First-principles data

| compound | symmetry | theory | remark | result | observed |
|---|---|---|---|---|---|
| tetragonal SrHCl(101) deposited on cubic Ge(100), lattice match 2 | - | r2SCAN+rVV10 with HSE06 band edges | - | hole barrier from SrHCl into Ge -3.63 eV; electron barrier from Ge into SrHCl 0.736 eV | - |
| tetragonal ZnGeP$_2$(110) deposited on cubic LaAlO$_3$(110) | - | r2SCAN+rVV10 with HSE06 band edges | - | hole barrier from ZnGeP$_2$ into LaAlO$_3$ 3.41 eV; electron barrier from LaAlO$_3$ into ZnGeP$_2$ 0.412 eV | - |
| ZrO$_2$ covered by Al$_3$Ni | - | DFT-r2SCAN | a learned potential made the glass | Φ$_m$,vac (separated metal slab) 4.13 eV; unrelaxed work of adhesion 1.83 J/m^2 | - |
| R-3 MgTiO3(0001) on R-3m Sb2Te3(0001) | - | r2SCAN+rVV10 with HSE06 band edges | - | hole barrier from MgTiO$_3$ into Sb$_2$Te$_3$ -1.42 eV; electron barrier from Sb$_2$Te$_3$ into MgTiO$_3$ 3.64 eV | - |
| cubic LaN(100) deposited on orthorhombic Sb$_2$S$_3$(100) | - | r2SCAN+rVV10 with HSE06 band edges | - | hole barrier from LaN into Sb$_2$S$_3$ 1.20 eV; electron barrier from Sb$_2$S$_3$ into LaN 0.0607 eV | - |
| tetragonal InGaSb$_2$(112) [zincblende (110)] deposited on hexagonal MoTe$_2$(0001) | - | r2SCAN+rVV10 with HSE06 band edges | - | hole barrier from InGaSb$_2$ into MoTe$_2$ 0.687 eV; electron barrier from MoTe$_2$ into InGaSb$_2$ -0.409 eV | - |
| cubic SrTiO$_3$(100) deposited on cubic BaO(100), lattice match 2 | - | r2SCAN+rVV10 with HSE06 band edges | - | hole barrier from SrTiO$_3$ into BaO -0.604 eV; electron barrier from BaO into SrTiO$_3$ -0.496 eV | - |
| hexagonal Ru$_2$B$_3$(10$\bar{1}$2) grown on tetragonal Rb$_2$HgO$_2$(110) | - | r2SCAN+rVV10 | - | minimum atom–atom distance between film and substrate 1.30 angstrom; dipole-induced potential shift at the interface 2.21 eV | - |
| cubic LaMg$_2$(100) grown on cubic TiC(100) | - | r2SCAN+rVV10 | - | ideal work of separation (W$_{sep}$) 2.09 J/m^2; minimum atom–atom distance between film and substrate 2.16 angstrom; junction contact potential -1.06 eV | - |
| Y$_3$Si$_5$ contact to Si(001), with Hf segregation | - | DFT-r2SCAN | - | interface energy per unit area 0.715 J/m^2 | - |
| bcc Na(100) grown on cubic Fe$_4$N(100) | - | r2SCAN+rVV10 | - | ideal work of separation (W$_{sep}$) 1.29 J/m^2; minimum atom–atom distance between film and substrate 2.95 angstrom; junction contact potential -1.51 eV | - |
| Nb$_2$Ti$_2$O$_9$/4H-SiC gate stack | - | DFT-r2SCAN | a learned potential made the glass | ρ (insulator) 3.20 g/cm³; insulator ε$_∞$ 3.85 | - |
| hexagonal SrIn$_2$P$_2$(0001) deposited on hexagonal CdS(10$\bar{1}$0) | - | r2SCAN+rVV10 with HSE06 band edges | - | hole barrier from SrIn$_2$P$_2$ into CdS 1.66 eV; electron barrier from CdS into SrIn$_2$P$_2$ 0.468 eV | - |
| Heusler AlCu$_2$Hf (3 3 1) | Fm$\bar{3}$m | DFT-r2SCAN | - | WF 4.07 eV | - |
| Fd-3m Si(100) on I-4 ZnIn2Se4(100) | - | r2SCAN+rVV10 with HSE06 band edges | - | hole barrier from Si into ZnIn$_2$Se$_4$ 0.764 eV; electron barrier from ZnIn$_2$Se$_4$ into Si 0.0634 eV | - |
| zircon-type O$_4$ScV | I4$_1$/amd | DFT-r2SCAN | - | atomic volume 11.7 Å3/atom | volume 11.72 Å³/atom (diffraction) |